Calculated properties

| Formula | Space group | System | Theory | Remark | Result | observed |
|---|---|---|---|---|---|---|
| tetragonal Ti3Nb2N5 | I4/mmm | +3% uniaxial strain along [100] | PBEsol | - | computed band gap 0.00 eV | - |
| tetragonal PdIr2 | I4/mmm | -0.8% biaxial strain in the (001) plane | PET-OMat-S (machine-learned potential) | - | volume 14.7 Å³ per atom | - |
| trigonal LaAlO3 (lanthanum aluminium oxide) | P3m1 | - | PBEsol | - | computed smallest direct gap 2.660 eV | LaAlO3 (R-3c): band gap 5.6 eV (single crystal, optical measurement) |
| rhombohedral Li16Sb2N8O | R-3 | at 9 GPa | PBE | - | change in volume -9.019 % | - |
| hexagonal Mg2PTe2 | P63/mmc | - | PBE+D3(BJ) | - | density 4.806 g/cm³; mean distance to the nearest neighbour 2.767 Å; lattice constant a 3.843 Å; lattice constant c 18.09 Å; mean distance from the P site to its 6 nearest neighbours 2.631 Å | - |
| monoclinic In2Ga2SbBi3 | Pm | -3.6% biaxial strain in the (001) plane | SCAN | doubtful | density of states within about 0.2 eV of the Fermi level 0.340 states/eV per atom | - |
| monoclinic Ni2Co3 | C2/m | - | LDA | - | net moment 1.21 μB per atom | Co0.6Ni0.4 (alloy, Fm-3m): saturation moment per atom 1.33 μB |
| rhombohedral HfZnSb2 | R3m | - | PBEsol | doubtful: the gap is so narrow that the bands may be inverted | mean electron mass 1.04 electron masses | - |
| Ga2AlAs3 | Imm2 | +1.6% uniaxial strain along [010], other dimensions held | PET-OMat-S (machine-learned potential) | - | energy relative to the unstrained cell 2.218 meV/atom; uniaxial stress, positive in tension 1.856 GPa | - |
| SnSe (stannous selenide) | - | two-dimensional crystal, +1.2% biaxial strain in its plane | PBE | - | energy relative to the unstrained cell 1.698 meV/atom; mean in-plane stress, positive in tension 0.550 N/m | - |
| monoclinic HfGe2Si3N8 | C2 | -3% biaxial strain in the (001) plane, other dimensions held | r2SCAN | - | energy relative to the unstrained cell 31.54 meV/atom; mean in-plane stress, positive in tension -15.88 GPa | - |
| rhombohedral CdHg2AgY4 | R-3m | - | PBEsol | - | bulk modulus 72 GPa | - |
| tetragonal SnHfPb2O6 | P4/mmm | at 10 GPa | MACE-MPA-0 (machine-learned potential) | - | volume 13.4 Å³ per atom | - |
| hexagonal AlAg2BC2 | P-6m2 | - | PBEsol | - | energy of formation 0.80 eV per atom | - |
| cubic perovskite NbSrO3 | - | -1% biaxial strain in the (001) plane | LDA | - | density of states within about 0.2 eV of the Fermi level 0.242 states/eV per atom | - |
| rhombohedral BiSbSeTe2 | R3m | +0.75% biaxial strain in the (0001) plane | PBE+D3(BJ) | - | strain normal to the (0001) plane -0.805 % | - |
| orthorhombic PtCoRuSi6 | Imm2 | +0.5% biaxial strain in the (100) plane | PBE | - | lattice constant a 3.852 Å; lattice constant b 5.955 Å; lattice constant c 11.58 Å; density 6.549 g/cm³; mean distance to the nearest neighbour 2.363 Å; shortest distance from Ru to its first shell of neighbours 2.446 Å | - |
| rhombohedral InGaZnO4 (indium gallium zinc oxide) | R3m | +1% biaxial strain in the (0001) plane | PBE | doubtful | hole mass (harmonic mean over directions) 0.971 m_e | - |
| tetragonal Ni2Pt2GeSi3 | P4mm | +2% biaxial strain in the (001) plane | PBE | - | lattice constant a 3.425 Å; lattice constant c 9.689 Å; density 9.705 g/cm³; mean distance to the nearest neighbour 2.331 Å; shortest distance from Pt to its first shell of neighbours 2.386 Å; longest distance from Pt to its first shell of neighbours 2.989 Å | - |
| TaFeSe4 | - | two-dimensional crystal | PBE | - | lattice constant a 3.423 Å; lattice constant b 5.661 Å; mean distance to the nearest neighbour 2.456 Å; height between the outermost atoms 3.357 Å; shortest distance from Fe to its first shell of neighbours 2.434 Å; longest distance from Fe to its first shell of neighbours 2.440 Å | - |
| omega-elemental tantalum | P6/mmm | - | r2SCAN | - | volume 18.4 Å³ per atom | Ta (P-421m): volume 18.44 Å³/atom (295 K, diffraction) |
| tetragonal ScLaMgO4 | I4mm | - | SevenNet-0 (machine-learned potential) | - | lowest optical phonon at the zone centre (negative if imaginary) -223.0 cm⁻¹ | - |
| orthorhombic Ni6FeMn | Cmmm | +1.5% biaxial strain in the (001) plane | r²SCAN+rVV10 | - | density of states within about 0.4 eV of the Fermi level 0.498 states/eV per atom; spin polarisation near the Fermi level -39.12 %; largest spin moment on one atom 3.519 μB | - |
| trigonal CoCr2Mn | P3m1 | - | PET-OMat-S (machine-learned potential) | - | energy of formation 0.18 eV per atom | - |
| Cu3Al5 | Pm | -3.6% biaxial strain in the (001) plane | EAM (force field) | - | volume 12.9 Å³ per atom | - |
| zinc-blende GaAs | F-43m | -1.5% biaxial strain in the (001) plane | PBE | - | density 5.152 g/cm³; mean distance to the nearest neighbour 2.474 Å; shortest distance from As to its first shell of neighbours 2.474 Å; longest distance from As to its first shell of neighbours 2.474 Å; strain normal to the (001) plane 1.252 % | unstrained GaAs (zincblende, F-43m): density 5.317 g/cm³ |
| Al3P2As | P3m1 | - | PBE | without LO-TO splitting | top optical phonon 430 cm⁻¹ | - |
| SnCdSSe | R3m | on the lattice of SnGeSSe | MACE-MPA-0 (machine-learned potential) | - | lowest optical phonon at the zone centre (negative if imaginary) 49.67 cm⁻¹ | - |
| HfTiN2 | P-6m2 | - | PBEsol | - | energy of formation -1.86 eV per atom | - |
| niobium gallium carbide MAX phase | P63/mmc | - | r²SCAN+rVV10 | - | density of states within about 0.2 eV of the Fermi level 0.418 states/eV per atom | - |
| orthorhombic Hg2MgCdSTe3 | Aem2 | - | PBE | - | volume 33.3 Å³ per atom | - |
| tetragonal NbO2 (niobium(IV) oxide) | I41/amd | - | WC | - | density of states within about 0.2 eV of the Fermi level 0.243 states/eV per atom | - |